We ran HSEsol on CsCl-type RhIn and found that its calculated E<sub>g</sub> is 0.00 eV.
We ran rev-vdW-DF2 on SbInPAs in R3m (under 4 GPa pressure) and found that its mean atomic volume is 27.6 Å^3/atom.
When CrNi<sub>5</sub>P (chromium nickel phosphide) in P4/mmm is calculated with r²SCAN (remark: doubtful: it includes the strain energy of another functional's geometry), the formation energy from the elements is -0.21 eV atom⁻¹.
We ran r²SCAN on the Mn-Ga compound Mn<sub>5</sub>Ga<sub>3</sub> in I4/mcm and found that its mean atomic volume is 14.9 Å^3/atom.
When La<sub>3</sub>Sn<sub>4</sub>Ge<sub>2</sub> (lanthanum tin germanide) in C2/m is calculated with GGA-PBEsol, the electronic density of states near the Fermi level (within about 0.2 eV) is 0.531 states/eV per atom, the G<sub>H</sub> is 29.38 GPa, the modulus of elasticity (Hill average) is 76.08 GPa, the Poisson's ratio (Hill) is 0.295, the longitudinal wave speed c<sub>L</sub> in a polycrystal is 3.761 km/s and the isotropic aggregate V<sub>S</sub> is 2.029 km/s.
When Ga<sub>4</sub>Al<sub>4</sub>N<sub>5</sub>As<sub>3</sub> in P3m1 is calculated with r²SCAN, the formation energy from the elements is -0.54 eV atom⁻¹.
When MgCdSSe in R3m (+1.5% uniaxial deformation along [0001]) is calculated with r2SCAN+D4, the calculated lowest direct band-gap energy E<sub>dir</sub> is 1.695 eV.
We ran HSE on In5Ga2SbN8 in P3m1 (on the lattice of In5Ga2AlN8) and found that its calculated E<sub>g</sub> is 0.00 eV.
When C<sub>2</sub>As<sub>2</sub>F<sub>12</sub>N<sub>2</sub>Te<sub>4</sub> in P2<sub>1</sub>/c (under 2 GPa pressure) is calculated with BEEF-vdW, the mean atomic volume is 18.3 Å^3/atom.
We ran PET-MAD-S 1.6 (machine-learned potential) on dimagnesium silicate in P-3m1 (-2.4% biaxial strain parallel to (0001), zero out-of-plane strain) and found that its energy relative to the unstrained structure is 10.77 meV per atom and its mean in-plane stress σ<sub>∥</sub> (positive = tensile) is -7.301 GPa.
When CuSnBi in I4mm is calculated with N12-SX, the calculated E<sub>g</sub> is 0.00 eV.
We ran GGA-PBEsol on the Hf-Ti-Cu compound HfTi<sub>2</sub>Cu in P4/mmm and found that its C<sub>13</sub> is 108.7 GPa, its C<sub>33</sub> is 152.9 GPa, its C<sub>44</sub> is 75.66 GPa, its Poisson's ratio (Hill) is 0.313, its longitudinal wave speed c<sub>L</sub> in a polycrystal is 4.798 km/s and its isotropic aggregate V<sub>S</sub> is 2.501 km/s.
We ran vdW-DF2 on TaNbAs<sub>2</sub> (tantalum niobium arsenide) in Imm2 and found that its lowest optical phonon frequency at Γ (imaginary shown as negative) is 115.9 1/cm.
We ran PBEsol+DMFT on the Ir-Co compound IrCo<sub>8</sub> in I4/mmm (under 16 GPa pressure) and found that its largest long-lived d-shell local moment in the paramagnetic state is 0.464 μ_B, its largest instantaneous d-shell moment m<sub>inst</sub> is 1.538 μ_B and its quasi-particle mass in units of the bare band mass is 1.731.
We ran GGA-PBEsol on MgZn<sub>2</sub>InGaO<sub>6</sub> in Pm (biaxial ε<sub>∥</sub> = +1.5%, (001) plane) and found that its average electron effective mass is 0.19 m_e.
When BaSrSbCl in R3m is calculated with AFQMC, the atomisation energy per atom is 3.746 eV atom⁻¹.
When TlSb<sub>2</sub>Se in P-1 is calculated with GGA-PBEsol, the formation energy from the elements is -0.01 eV atom⁻¹.
We ran HSE on MgZrRuRh in P-42m (remark: doubtful: it includes the strain energy of another functional's geometry) and found that its formation energy from the elements is -0.73 eV atom⁻¹.
When Hf5MnCo4 in P4/mmm is calculated with PET-OMat-S (machine-learned potential), the G<sub>H</sub> is 64.71 GPa, the modulus of elasticity (Hill average) is 169.3 GPa, the C<sub>11</sub> is 256.8 GPa, the C<sub>12</sub> is 101.1 GPa, the C<sub>13</sub> is 94.70 GPa and the C<sub>33</sub> is 233.0 GPa.
When LaCrSe<sub>3</sub> (lanthanum chromium selenide) in R-3 is calculated with r2SCAN+rVV10, the net spin moment is 0.00 μ_B/atom.
We ran B1WC on In<sub>2</sub>GaAlS<sub>4</sub> (indium gallium aluminum sulfide) in I-4 and found that its calculated E<sub>g</sub> is 2.35 eV.
We ran PET-OMat-S+D3(BJ) (machine-learned potential) on La2O3 in Pnma (+0.5% biaxial strain in the (100) plane) and found that its energy relative to the unstrained structure is 0.428 meV per atom and its mean in-plane stress σ<sub>∥</sub> (positive = tensile) is 0.878 GPa.
We ran GGA-PBEsol on SrRuFeP<sub>2</sub> (strontium ruthenium iron phosphide) in I-4m2 and found that its mean atomic volume is 16.9 Å^3/atom.
We ran GGA-PBEsol on Ta3CoBi in P21/m (remark: without LO-TO splitting) and found that its ω<sub>max</sub>(Γ) is 336 1/cm.
We ran GGA-PBEsol on the Fe-Pd-Pt compound Fe<sub>2</sub>Pd<sub>3</sub>Pt<sub>3</sub> in Fmmm and found that its calculated E<sub>g</sub> is 0.00 eV.
We ran PET-OMat-S (machine-learned potential) on the Y-Cu-Al compound YCu<sub>2</sub>Al<sub>3</sub> in P6/mmm and found that its lowest optical phonon frequency at Γ (imaginary shown as negative) is 124.0 1/cm.
We ran MACE-MPA-0 (machine-learned potential) on CoCu2Al4 in C2/m (+3% biaxial strain in the (001) plane) and found that its mean atomic volume is 13.7 Å^3/atom.
When the Ca-La-Co-Bi compound CaLa<sub>2</sub>CoBi in Imma is calculated with vdW-DF-C09, the electronic density of states near the Fermi level (within about 0.2 eV) is 0.666 states/eV per atom.
When Bi4Te3 in R-3m is calculated with rev-vdW-DF2, the formation energy from the elements is -0.16 eV atom⁻¹.
We ran r2SCAN+D3(BJ) on As<sub>2</sub>OS<sub>2</sub> in P4/nmm and found that its ρ is 4.598 g/cm³, its mean nearest-neighbor separation is 2.246 Å, its cell length a is 3.577 Å, its c lattice constant is 12.98 Å and its average first-shell bond length around the As site is 2.322 Å.
We ran GGA-PBEsol on Rb<sub>2</sub>CuCrI<sub>6</sub> (rubidium copper chromium iodide) in P-3m1 and found that its highest spin moment of any atom is 2.975 μ_B.
As measured, unstrained VO2 (P42/mnm) has a volume of 9.77 Å³/atom (diffraction). We ran GGA-PBEsol on vanadium(IV) oxide(R) (+2.4% uniaxial deformation along [110]) and found that its mean atomic volume is 9.8 Å^3/atom.